Simulation summary

SrMo2Ge2C (space group P4/mmm)
functional: r2SCAN
interband ε2 (3 eV): 16
interband ε2 (5 eV): 8.3

W3Mn (space group Pm-3n)
functional: r2SCAN
permittivity at 633 nm (ε1): -5.3
permittivity at 633 nm (ε2): 35

SrCa2YS4 (space group P2/m)
functional: r2SCAN
resistivity times mean free path along worst axis: 32.5 ×10⁻¹⁶ Ω m²

NaPu2Te3 (space group Immm)
functional: r2SCAN+rVV10
formation energy: -1.41 eV/atom

CsAgUSe3 (space group Cmcm)
functional: HSE06
calculated band gap: 1.87 eV

Nb14RuPd (space group Cmmm)
functional: r2SCAN
absorption of a small sphere in water (400 to 700 nm): 12 μm²/μm³
absorption of a small sphere in water (700 to 1350 nm): 3.2 μm²/μm³

Ca7In2Ga (space group C2/c)
functional: r2SCAN
mean Bader charge (Ca): 1.23 e
mean Bader charge (In): -2.85 e
mean Bader charge (Ga): -2.91 e

ScPt2ZnGa2 (space group P-3m1)
functional: r2SCAN
electrons per atom (filled shells, Sc 3d): 1.9
band centre from the Fermi level (filled shells, Sc 3d): -2.60 eV
electrons per atom (filled shells, Pt 5d): 9.0
band centre from the Fermi level (filled shells, Pt 5d): -3.85 eV
electrons per atom (filled shells, Zn 3d): 10
band centre from the Fermi level (filled shells, Zn 3d): -7.83 eV

C22H38O6 (space group P1)
functional: r2SCAN+rVV10
distance to the next valence band: 0.12 eV

PbZnTi2O6 (space group C2/c)
functional: r2SCAN
electrons per atom (filled shells, Pb 6s): 1.9
band centre from the valence band top (filled shells, Pb 6s): -5.43 eV
electrons per atom (filled shells, Pb 6p): 0.8
band centre from the valence band top (filled shells, Pb 6p): -3.26 eV
electrons per atom (filled shells, Zn 3d): 9.9
band centre from the valence band top (filled shells, Zn 3d): -4.72 eV

RbTlCoI4 (space group P21/m)
functional: r2SCAN+U+rVV10
energy above hull: 7 meV/atom
density: 5.06 g/cm³
formation energy with spin-orbit coupling: -0.787 eV/atom

TaO2 (space group P21/c)
functional: r2SCAN
r2SCAN gap without the coupling: 0.28 eV
measured: TaO2 (P42/mnm): band gap 0.3 eV (film, spectroscopic ellipsometry)

NiGaTeO6 (space group P-31c)
functional: r2SCAN+U
electrons per atom (filled shells, Ni 3d): 8.1
band centre from the valence band top (filled shells, Ni 3d): -2.59 eV
electrons per atom (filled shells, Ga 4s): 0.5
band centre from the valence band top (filled shells, Ga 4s): -6.04 eV
electrons per atom (filled shells, Ga 4p): 0.7
band centre from the valence band top (filled shells, Ga 4p): -4.07 eV

LaPdGa2 (space group R-3m)
functional: r2SCAN
interband ε2 (3 eV): 9.1
interband ε2 (5 eV): 9.5

GaTi8N4 (space group I4/m)
functional: r2SCAN
elastic constant (C11): 250 GPa
elastic constant (C12): 180 GPa
elastic constant (C13): 95.8 GPa
elastic constant (C33): 389 GPa
elastic constant (C44): 140 GPa
elastic constant (C66): 85.5 GPa

C8H11NO2S (space group P-1)
functional: r2SCAN+rVV10
hole mass (at 2° from c): 3.4 m_e
hole mass (at 19° from [110]): 6.0 m_e
hole mass (at 12° from [1−10]): 14 m_e

MgZnV4O10 (space group Amm2)
functional: r2SCAN+U
bulk over shear modulus: 2.91
longitudinal sound speed: 6.67 km/s
transverse sound speed: 3.24 km/s
mean sound speed: 3.64 km/s
Debye temperature: 465 K
minimum lattice thermal conductivity: 1.3 W/(m K)

V4Cr (space group R-3m)
functional: r2SCAN
permittivity at 633 nm (ε1): 2.6
permittivity at 633 nm (ε2): 23

CeOsSi3 (space group I4mm)
functional: r2SCAN
largest spin moment within a sphere: 0.67 μB

ScMg2In (space group Amm2)
functional: r2SCAN
field gradient Vzz (In): 9.96 ×10²¹ V/m²
field gradient's asymmetry (In): 0.04
quadrupole coupling size (In): 186 MHz
highest NQR line (In): 31.0 MHz

ScMgAgIn (space group F-43m)
functional: r2SCAN
volume: 20.3 Å³/atom

Hf6AuSb2 (space group P-62m)
functional: r2SCAN
states at Fermi level with spin-orbit coupling: 0.54 per eV per atom

Mg6PdCu (space group I4/mmm)
functional: r2SCAN
mean Bader charge (Mg): 0.85 e
mean Bader charge (Pd): -3.15 e
mean Bader charge (Cu): -1.93 e

Fe3CrSb2(PO4)6 (space group R3)
functional: r2SCAN+U
volume: 13.1 Å³/atom